epsilon-dititanium nitride, Ce substituting for Ti, 12.5% Ce doping by r²SCAN => average DOS within approximately ±0.4 eV of the Fermi level 0.749 states/eV per atom
Ta2Ir2Au (P4/mbm), neutral Au vacancy, 30-atom cell by LDA => average DOS within approximately ±0.4 eV of the Fermi level 0.627 states/eV per atom
Ti2Ag5 (I4/mmm), (110) surface, 6.1 Å film by r²SCAN => work function φ 4.11 eV
La2Ag2SiSn (No. 156) by PBEsol => elastic modulus C33 79.24 GPa, elastic modulus C44 49.76 GPa, Poisson's ratio (Voigt–Reuss–Hill average) 0.277, longitudinal sound velocity v_l (polycrystalline) 4.163 km/s, transverse elastic wave velocity in the polycrystal 2.312 km/s, Debye characteristic temperature from elastic data 265.5 K
B19 MoRh (Pmma), (001) surface, 14.3 Å film by PBEsol => average DOS within approximately ±0.2 eV of the Fermi level 0.867 states/eV per atom
CuIrS2 (C2/m), (100) surface, 11.7 Å film by SCAN+rVV10 => electron affinity χ 3.51 eV
dibarium trisilicate (Ba2Si3O8) (No. 14) by r²SCAN => V/N 15.7 Å³ per atom; vs experiment: volume = 15.64 Å³/atom (diffraction)
Ge2O3, neutral Ge monovacancy (3-fold site) in a sheet, 30-site supercell by HSEsol => valence band maximum below the vacuum level 6.94 eV
Na2BiSbO4 (No. 5), N substituting for O (3-fold site), 1 in every 16 substituted by TM (remark: doubtful: it includes the strain energy of another functional's geometry) => energy of substitution 4.45 eV
RbFeS2 (No. 71), Ni substituting for Fe, 1 in every 8 substituted by PBEsol => total magnetization of the cell 2 Bohr magnetons, largest on-site spin moment 2.460 Bohr magnetons
HfSi2C3 (No. 44), La substituting for Hf, 1 in every 9 substituted by HSE06 (remark: doubtful: it includes the strain energy of another functional's geometry) => energy of substitution 3.21 eV
Bi4Ta2O11 (No. 2) by SCAN (remark: doubtful: it includes the strain energy of another functional's geometry) => E_f -2.07 eV per atom
Cu2HfS3(110) (No. 12), d_slab = 7.2 Å by PBEsol => electron affinity χ 4.34 eV
TaW3S4Se4 (No. 6), Nb substituting for W (site 3 of 3), 1 in every 6 substituted by GFN1-xTB (tight binding) => average DOS within approximately ±0.4 eV of the Fermi level 0.531 states/eV per atom
B4N3P (Amm2), Si substituting for P, 1 in 8 by r²SCAN => energy of substitution 2.75 eV
VZn7 (Fm-3m), neutral Zn-on-V antisite, 32-atom cell by r²SCAN => average DOS within approximately ±0.4 eV of the Fermi level 0.381 states/eV per atom, near-E_F spin polarization 4.17 %, largest on-site spin moment 1.645 Bohr magnetons
NaCl-type yttrium monoselenide by AM05 => average DOS within approximately ±0.4 eV of the Fermi level 0.472 states/eV per atom
Ba2GeO2Te2(010) (No. 11), d_slab = 9.6 Å by HSE06 => theoretical bandgap energy 2.08 eV
In2AlN2As(100) (No. 44), d_slab = 3.7 Å by r²SCAN => theoretical bandgap energy 2.16 eV
TaCu5(110) (No. 123), d_slab = 3.8 Å by HSE06 => theoretical bandgap energy 0.00 eV
CaMg5Ga2(100) (No. 71), d_slab = 10.1 Å by PBEsol => work function φ 3.46 eV
TaW6 (No. 148) by PBEsol => V/N 15.9 Å³ per atom
γ-gallium(II) selenide, Re substituting for Se (site 2 of 2), 1 in every 14 substituted by r2SCAN+rVV10 (remark: doubtful: differences from other cells or methods may come from unequal k-meshes, smearings or other settings) => largest on-site spin moment 2.267 Bohr magnetons
PdCuSn (No. 139) by HSEsol => theoretical bandgap energy 0.00 eV
MgZn2F6 (No. 162) by vdW-DF3-opt2 => effective mass of electrons 0.48 m₀
NiIn3AuAg (I4/mmm) by optPBE-vdW (remark: doubtful: it includes the strain energy of another functional's geometry) => E_f 0.03 eV per atom
mercury(II) cyanamide (HgCN2) (No. 14), Ge substituting for N (3-fold site), 1 in every 16 substituted by LDA => theoretical widest DOS gap near the Fermi level E_F 1.464 eV, theoretical gap between the highest occupied and lowest unoccupied levels 0.000 eV
Mg8Sn2Se5STe4 (No. 6) by r²SCAN => average distance from S to its 6 nearest neighbors 2.739 Å, average distance from Se to its 6 nearest neighbors 2.834 Å
SrSbO2Cl(100) (No. 63), d_slab = 11.3 Å by r²SCAN => electron affinity χ 3.96 eV
Heusler NbCo2Al (Fm-3m), Bi substituting for Co, 1 in 16 by PBEsol => energy of substitution 4.62 eV
α-tellurium dioxide(100), d_slab = 7.3 Å by mBEEF => valence band maximum below the vacuum level 6.26 eV
EuC2 (I4/mmm), (100) surface, 5.7 Å film by r²SCAN => net magnetic moment μ 2.31 Bohr magnetons per atom